When tetragonal Ti2AgAl8 (P4/mmm, No. 123) is calculated with r2SCAN, the phonon-limited in-plane resistivity ρ_ab at room temperature is 25.19 μΩ·cm, the 300 K lattice-scattering resistivity along c is 27.59 μΩ·cm, the λ_ep is 0.292 and the conduction-electron mean free path at room temperature is 8.914 nm.
We ran r2SCAN on rhombohedral Pb2CGe (R3m, No. 160) and found that its heat of formation is 1.0 eV atom⁻¹.
When tetragonal RbK3Na4S4 (I4mm, No. 107) (strained +5.4% in shear between [100] and [001]) is calculated with r2SCAN, the static k value is 8.
When rhombohedral Cd3Zn2S4Se (R3m, No. 160) is calculated with r2SCAN (remark: without LO-TO splitting), the top zone-centre optical mode is 333 1/cm.
We ran MACE-MPA-0 (machine-learned potential) on orthorhombic TaMoPt2 (Pmmm, No. 47) (remark: without LO-TO splitting) and found that its top zone-centre optical mode is 179 1/cm.
When tetragonal YCo2Ag (P4/mmm, No. 123) is calculated with r2SCAN+SOC, the magnetization M is 0.4 μB per atom.
When tetragonal BaZn2GaSn (I4mm, No. 107) is calculated with r2SCAN, the computed electronic band gap is 0.0 eV.
We ran HSE06 on Sc2ZnAl3 (R-3m) and found that its D(E) averaged from about 0.2 eV below to about 0.2 eV above E_F is 0.538 states/eV per atom.
We ran PBEsol on Ba2BiSbO6 (C2/m) (+3% uniaxial strain along [100]) (remark: without LO-TO splitting) and found that its top zone-centre optical mode is 648 1/cm.
We ran HSE06 on orthorhombic HfTi2Ag2NiAl3 (Amm2, No. 38) and found that its heat of formation is -0.3 eV atom⁻¹.
We ran LDA on CuGa3Bi2Se2 (P-4m2) (remark: without LO-TO splitting) and found that its top zone-centre optical mode is 225 1/cm.
When trigonal Cr3Co4Ge2 (P-3m1, No. 164) is calculated with PET-OMat-S (machine-learned potential), the lowest zone-center optical phonon frequency (negative if imaginary) is 108.5 1/cm.
We ran mTASK on tetragonal Ag2ScBO4 (I-4, No. 82) (strained +1.2% in shear between [100] and [001]) and found that its computed electronic band gap is 1.9 eV.
We ran HSE06 on monoclinic RbPBr6 (C2/m, No. 12) ((001) in-plane biaxial strain of +3%) and found that its computed electronic band gap is 1.6 eV.
When cubic Mn2CoIn (F-43m, No. 216) (ε_biax = -1.5% in the (111) plane, all other strains zero) is calculated with PBEsol+DMFT (remark: not the ground state), the largest local d moment surviving at long times in the paramagnet is 3.516 Bohr magnetons and the max. d-shell μ_inst is 3.682 Bohr magnetons.
When monoclinic sodium digermanate (Na2Ge2O5) (C2/m, No. 12) (at the lattice parameters of Na2Ti2O5) is calculated with PBEsol (remark: doubtful), the ε_∞ (isotropic average) is 3.669 and the n_avg (long-wavelength limit, mean over directions) is 1.915.
We ran r2SCAN on Fr2KInH2F4 (I4/mmm) and found that its lowest zone-center optical phonon frequency (negative if imaginary) is 47.11 1/cm, its ε_∞ (isotropic average) is 2.522, its n_avg (long-wavelength limit, mean over directions) is 1.588 and its optical birefringence (extraordinary minus ordinary) is 0.022.
When NaIn2I3 (Immm) is calculated with LDA, the computed electronic band gap is 1.5 eV.
When Pt2NiSi6 (P-3m1) is calculated with PBEsol, the electrical resistivity at 300 K is 21 μΩ·cm.
When Mo2CuC (P63/mmc) is calculated with r2SCAN+SOC, the volume per atom is 13 Å³ per atom.
We ran PET-OMat-S (machine-learned potential) on K2Ba2AsP (P-4m2) and found that its heat of formation is -0.7 eV atom⁻¹.
When tetragonal SrPb2SnO (P4/mmm, No. 123) (at the lattice parameters of Ba2SrSnO) is calculated with MACE-MPA-0 (machine-learned potential), the lowest zone-center optical phonon frequency (negative if imaginary) is -223.5 1/cm.
We ran ωB97X on trigonal Te4As3PI4 (P3m1, No. 156) (uniaxially strained by +1.6% along [1-100]) and found that its computed smallest direct gap is 4.824 eV.
When SnGeBi2Te5 (R3m) is calculated with r2SCAN+rVV10, the heat of formation is -0.2 eV atom⁻¹.
We ran HSE06 on cubic LiCa4Al3N6 (Im-3m, No. 229) and found that its volume per atom is 16 Å³ per atom.
When trigonal YTi2N3 (P-3m1, No. 164) is calculated with rev-vdW-DF2, the volume per atom is 11 Å³ per atom.
We ran SCAN on tetragonal MgCuZn2 (P4/mmm, No. 123) and found that its D(E) averaged from about 0.2 eV below to about 0.2 eV above E_F is 0.216 states/eV per atom and its average electron speed at the Fermi level is 12.16 10⁵ m/s.
When In2Al4N3P3 (P3m1) is calculated with HSE06, the computed electronic band gap is 0.3 eV.
When tetragonal AlBN2 (P-4m2, No. 115) (10 GPa) is calculated with PET-OMat-S (machine-learned potential), the directionally averaged lattice thermal conductivity κ_L at room temperature is 128.6 W/mK, the basal-plane (⊥ c) lattice thermal conductivity at room temperature is 138.8 W/mK, the phonon thermal conductivity along the c-axis at room temperature is 108.2 W/mK and the orientation-averaged phonon thermal conductivity at room temperature for isotopically pure material is 131.8 W/mK.
When InGa4P5 (R3m) is calculated with r2SCAN, the harmonic average of the effective mass of holes over crystal directions is 0.288 mₑ.
When CoMn (Pm-3m) is calculated with HSE06 (remark: doubtful), the heat of formation is 0.0 eV atom⁻¹.
When TaNb (alloy, Im-3m) is measured, the electron–phonon coupling constant is 0.708 (by McMillan's formula). When monoclinic TaNb (P21/m, No. 11) is calculated with r2SCAN, the λ_ep is 1.183 and the conduction-electron mean free path at room temperature is 2.566 nm.